Calculated properties

Compound & Space group & Method & Remark & V/N [Å^3/atom] & measured \\
\hline
monoclinic Se2S & C2 & PET-OMAD-S+D3(BJ) (machine-learned potential) & doubtful: it relaxed to a cell whose proportions differ from the given one's by over 8% & 21 & - \\
monoclinic Al3InBP5 & Cm & vdW-DF-C09 & - & 20 & - \\
LaScO3 & R-3c & GGA-PBE & - & 14 & LaScO3 (Pnma): volume = 13.31 Å³/atom (diffraction) \\
rhombohedral BiSbSe3 & R3m & PBE+D3(BJ) & - & 27 & - \\